Simulation summary

Au3Ag (space group Pmm2, No. 25)
functional: SevenNet-l3i5 (machine-learned potential)
atomic volume: 18.1 Å³ per atom

Ti2Nb3CrN6 (space group P3m1, No. 156)
functional: PBEsol
atomic volume: 9.8 Å³ per atom

CoNiAg14 (space group Cmmm)
functional: PBEsol
atomic volume: 15.9 Å³ per atom

MnCuCo4Sn2 (space group P4/mmm, No. 123), (001) plane strained biaxially by +1.5%
functional: r2SCAN
remark: doubtful: it relaxed to a cell whose proportions differ from the given one's by over 8%
atomic volume: 13.4 Å³ per atom

K2SnF6 (space group P-31m, No. 162)
functional: r2SCAN
atomic volume: 17.7 Å³ per atom

Co3RuAl4 (space group Im-3m)
functional: MACE-MPA-0 (machine-learned potential)
atomic volume: 12.2 Å³ per atom

CrPtAl (space group P63/mmc, No. 194)
functional: vdW-DF-cx
remark: not the ground state
atomic volume: 14.6 Å³ per atom

MnFe5Pd2 (space group I4/mmm, No. 139)
functional: PET-OMat-S (machine-learned potential)
atomic volume: 13.0 Å³ per atom

Ba3Zn4Ge2 (space group C2/m, No. 12)
functional: PET-MAD-S 1.6 (machine-learned potential)
atomic volume: 27.8 Å³ per atom

BaHfSb2O8 (space group C2/m, No. 12), (001) plane strained biaxially by -0.75%
functional: HSE06
atomic volume: 17.3 Å³ per atom

Y2SiGe (space group Amm2, No. 38)
functional: optB86b-vdW
atomic volume: 22.0 Å³ per atom

TaWS5 (space group C2/c, No. 15), at 1.5 GPa
functional: PBEsol
atomic volume: 20.7 Å³ per atom

Nb8Mn (space group I4/mmm, No. 139)
functional: MACE-MPA-0 (machine-learned potential)
atomic volume: 17.4 Å³ per atom

HfTiAg10 (space group I4/mmm, No. 139), uniaxial [001] strain of -1%
functional: PBEsol
atomic volume: 16.9 Å³ per atom

TiCrC (space group R3m, No. 160)
functional: r2SCAN
atomic volume: 11.5 Å³ per atom

Pd2Au3In3 (space group P-62m)
functional: MACE-MPA-0 (machine-learned potential)
atomic volume: 19.3 Å³ per atom

Sr2TiPt4Ga3 (space group P-4m2)
functional: r2SCAN
atomic volume: 19.7 Å³ per atom

Ba2LaIrO6 (space group C2/m, No. 12), (001) plane strained biaxially by -1%
functional: r2SCAN
atomic volume: 15.7 Å³ per atom

TiNi4S4 (space group I-42m)
functional: HSE06
atomic volume: 15.4 Å³ per atom

P (space group R-3m, No. 166), at 2 GPa
functional: SCAN+rVV10
atomic volume: 22.6 Å³ per atom
measured: P (Cmce) at ambient pressure: volume 19.03 Å³/atom (293 K, diffraction)

GaSb3S3Te3 (space group Pm, No. 6), uniaxial [010] strain of -1%
functional: PET-OMat-S+D3(BJ) (machine-learned potential)
atomic volume: 26.4 Å³ per atom

B2 RuGa, (001) plane strained biaxially by +1.5%
functional: SCAN
atomic volume: 13.5 Å³ per atom
measured: unstrained RuGa (Pm-3m): volume 13.64 Å³/atom (diffraction)

Li2CdTe2 (space group P21/m, No. 11), at 0.5 GPa
functional: r2SCAN
atomic volume: 26.8 Å³ per atom

WNb2Ge2Si4 (space group C2/m), +2% uniaxial strain along [001]
functional: r2SCAN
atomic volume: 14.9 Å³ per atom